Calculated properties

* Hf4IrAuSi4 in P4/m: MACE-MPA-0 (machine-learned potential) Voigt–Reuss–Hill shear modulus 80.80 GPa, aggregate Young's modulus Y (VRH) 207.0 GPa, highest Gamma-point phonon wavenumber of the calculated cell 375.0 cm-1, mixing energy relative to Hf$_{2}$IrSi$_{2}$ and Hf$_{2}$AuSi$_{2}$ in the P4/mbm structure -10.89 meV per atom, isotropic Poisson ratio (VRH) 0.281, isotropic aggregate V$_{P}$ 4.652 km/s
* Cs2TaBr6 in #225: MACE-MPA-0 (machine-learned potential) isotropic aggregate V$_{P}$ 1.819 km/s, polycrystalline shear wave velocity 0.978 km/s, θ$_{D}$^el 96.30 K
* GaZn$_{2}$CaSi (100) surface in I$\bar{4}$m2, tetragonal, 4.0 Å film: DFT-r2SCAN (remark: doubtful) N(E) within ~0.2 eV of E$_{F}$ 0.388 states/eV per atom
* InHfSc$_{2}$ in P4/mmm, tetragonal: r2SCAN+SOC V/N 22.7 Å^3/atom
* FeVTa$_{2}$ (110) surface in Fm$\bar{3}$m, cubic, 4.3 Å film: DFT-r2SCAN calculated energy gap 0.00 eV
* CdS (010) surface in Pmmn, orthorhombic, 12.7 Å film: TASK electron affinity (EA) 3.28 eV [measured: CdS (P63mc): electron affinity = 4.8 eV (single crystal, photoemission)]
* Pt$_{3}$NaO$_{4}$ in Pm$\bar{3}$n, cubic, tin dopant on a platinum site, 1 in 12: DFT (LDA) (remark: doubtful: it includes the strain energy of another functional's geometry) substitution energy E$_{sub}$ -1.97 eV
* ordered Hf$_{0.2}$Zr$_{0.2}$Ti$_{0.6}$N in I4mm, tetragonal, carbon dopant on a nitrogen site (next to 1 Hf, 4 Ti and 1 Zr), 4% C: BEEF-vdW N(E) within ~0.4 eV of E$_{F}$ 0.420 states/eV per atom
* Mg4La2PtAg in Amm2: MS2 N(E) within ~0.4 eV of E$_{F}$ 0.607 states/eV per atom
* Sc$_{2}$YLaO$_{6}$ in Pmn2$_{1}$, orthorhombic: DFT-PBEsol (remark: doubtful) hole eff. mass (directional harmonic avg.) 1.033 m0
* ordered TiSnS$_{0.5}$Se$_{3.5}$ in P3m1, trigonal, neutral sulfur antisite on the selenium site (site 7 of 7), 36-atom cell, from the pure elements: PET-OMat-S (machine-learned potential) (remark: doubtful: it includes the strain energy of another functional's geometry) ΔE$_{f}$ -0.17 eV
* PtSn$_{3}$S$_{6}$Te$_{2}$ in Cm, monoclinic, indium dopant on a tin site (next to 4 S and 2 Te), 1 in 12: r2SCAN+D3(BJ)-ATM calculated largest energy gap near the Fermi level 0.224 eV, calculated E$_{gap}$ (HOMO-LUMO) 0.000 eV
* BiMnCsCl$_{6}$ in P312, trigonal, neutral chlorine interstitial, 27-atom cell: DFT-PBEsol (remark: doubtful) calculated largest energy gap near the Fermi level 0.624 eV
* AlIr$_{3}$NbSi in I4/mmm, tetragonal: DFT-r2SCAN N(E) within ~0.4 eV of E$_{F}$ 0.273 states/eV per atom, mixing energy relative to NbIr$_{3}$Al$_{2}$ and NbIr$_{3}$Si$_{2}$ in the P4/mmm structure -39.33 meV per atom
* ZnN$_{2}$O$_{6}$ in Pa$\bar{3}$, cubic: PBEsol+D3(BJ) calculated largest energy gap near the Fermi level 3.426 eV, calculated E$_{gap}$ (HOMO-LUMO) 3.426 eV
* Zn$_{2}$CdO$_{3}$ in Cc, monoclinic, neutral hydrogen at an interstitial site, 36-atom cell: DFT-HSE06 calculated largest energy gap near the Fermi level 1.499 eV, calculated E$_{gap}$ (HOMO-LUMO) 0.000 eV
* Hf2ZrNbN3 in R3m, (11-20) surface, 6.3 Å film: DFT (LDA) N(E) within ~0.2 eV of E$_{F}$ 0.611 states/eV per atom
* BiTaNa$_{2}$O$_{6}$ in R3, rhombohedral, lead dopant on a sodium site (site 2 of 2), 1 in 8: DFT-r2SCAN calculated E$_{gap}$ (HOMO-LUMO) 0.000 eV
* NiFeCaSi$_{2}$ in I$\bar{4}$m2, tetragonal, zinc dopant on an iron site, 1 in 5: DFT-r2SCAN substitution energy E$_{sub}$ 0.17 eV
* LiN$_{3}$ (11$\bar{2}$0) surface in R$\bar{3}$m, rhombohedral, 6.5 Å film: GW (G₀W₀@r2SCAN) (remark: doubtful) calculated energy gap 8.33 eV
* B4 ZnO, hafnium dopant on a zinc site, 1 in 18: DD-r2SCANH calculated E$_{gap}$ (HOMO-LUMO) 0.000 eV
* Sb2OSSe in C2/m: MACE-MPA-0+D3(BJ) (machine-learned potential) frequency of the lowest Γ-point optical mode (negative values denote imaginary frequencies) 43.49 cm-1
* AgCo$_{2}$Ru (11$\bar{2}$0) surface in P3m1, trigonal, 3.9 Å film: r2SCAN+rVV10 (remark: doubtful: it includes the strain energy of another functional's geometry) specific surface energy 2.22 J m-2
* LaRh2B2N in I4/mmm: PET-OMat-S (machine-learned potential) incompressibility 193 GPa